Simulation summary

1T-SnSe2 (P-3m1) by PET-OMAD-S+D3(BJ) (machine-learned potential) (remark: doubtful: it relaxed to a cell whose proportions differ from the given one's by over 8%) → average lattice thermal conductivity at 300 K 5.989 W/mK, lattice thermal conductivity perpendicular to the c axis at 300 K 7.803 W/mK, lattice thermal conductivity parallel to c (300 K) 2.363 W/mK, average lattice thermal conductivity of the isotopically pure crystal at 300 K 6.177 W/mK; vs observed: thermal conductivity 0.9 W/(m K) (single crystal, along c, 300 K, laser flash), thermal conductivity 6.9 W/(m K) (single crystal, in the basal plane, 300 K, laser flash)
monoclinic CoPt2 (C2/m) by hybrid DFT (HSE06) → density of states N(E) averaged over approximately E_F ± 0.4 eV 0.412 states/eV per atom, electron spin polarization in an energy window around E_F -17.26 %, maximum atom-resolved spin moment 2.447 Bohr magnetons
In2Ga2S3Se (R3m), -1% biaxial strain in the (0001) plane by r2SCAN+D3(BJ) → lattice strain perpendicular to the (0001) planes 0.613 %
tetragonal Pd4Se (P-42_1c), uniaxial [001] strain of +2.4% by OFR2 → density of states N(E) averaged over approximately E_F ± 0.2 eV 0.473 states/eV per atom, strain energy 1.659 meV/atom, stress along the uniaxial loading direction (positive for tension) 1.525 GPa